Computed values

Within DFT (LDA), B2 ScCu (Pm-3m) is found to have a V/N of 15.8 A^3/atom. As measured, ScCu (Pm-3m) has a volume of 17.26 Å³/atom (diffraction).

Ga2AuLa (R-3m) (biaxially strained by +3% in the (0001) plane, cell otherwise fixed) was studied in DFT (PBEsol) (remark: without LO-TO splitting), where its top zone-centre optical mode equals 154 1/cm.

Within PET-OMAD-S (machine-learned potential), Li3PTe4 (P-43m) is found to have a modulus of rigidity (Hill average) of 3.14 GPa, a Hill Young's modulus EH of 8.28 GPa, an elastic constant C11 of 14.78 GPa, an elastic constant C12 of 4.04 GPa, an elastic constant C44 of 2.16 GPa and a polycrystalline Poisson's ratio ν (Hill average) of 0.319.

Within GFN1-xTB (tight binding), ScIn5N6 (P31m) is found to have an elastic constant C44 of 18.42 GPa, a polycrystalline Poisson's ratio ν (Hill average) of 0.348, an isotropic aggregate VP of 4.177 km s⁻¹, a polycrystalline shear wave velocity of 2.018 km s⁻¹ and a θD^el of 276.4 K.

Within DFT (PBEsol), CsScSSe (R3m) is found to have an incompressibility of 46 GPa.

Within r²SCAN+D3(BJ), Ga3InTe3Se (P3m1) (biaxially strained by +1.5% in the (0001) plane, cell otherwise fixed) is found to have a theoretical band gap of 0.72 eV.

Within DFT (PBEsol), La2AgCuSi2 (P-6m2) is found to have an elastic constant C33 of 99.83 GPa, an elastic constant C44 of 48.37 GPa, a direction-averaged Drude plasma frequency of 2.318 eV, a bare in-plane plasma frequency ωp,ab of 2.768 eV, a direction-averaged resistivity scaling figure of merit (ρ0λ) of 41.67 10⁻¹⁶ Ω m² and a product of resistivity and electron mean free path in the ab plane of 30.47 10⁻¹⁶ Ω m².

Within rVV10, Sn3HfSSe7 (P3m1) is found to have an elastic constant C13 of 16.64 GPa, an elastic constant C33 of 34.90 GPa, an elastic constant C44 of 8.89 GPa and a polycrystalline Poisson's ratio ν (Hill average) of 0.274.

Within DFT (PBEsol), MnPd5P (P4/mmm) (on the lattice of MnNi5P) (remark: without LO-TO splitting) is found to have a top zone-centre optical mode of 554 1/cm.

SnInAu (P4/nmm) was studied in PET-OMAD-S (machine-learned potential), where its modulus of rigidity (Hill average) equals 14.18 GPa, its Hill Young's modulus EH equals 39.71 GPa, its elastic constant C11 equals 71.71 GPa, its elastic constant C12 equals 61.17 GPa, its elastic constant C13 equals 56.99 GPa and its elastic constant C33 equals 116.1 GPa.

Within DFT (LDA), Sn2MoNb5 (P-4m2) is found to have an electronic DOS in a window of about ±0.2 eV centered on the Fermi energy of 1.163 states/eV per atom.

Within DFT (PBEsol), IrRu3 (P63/mmc) (remark: doubtful) is found to have an electronic DOS in a window of about ±0.2 eV centered on the Fermi energy of 0.836 states/eV per atom.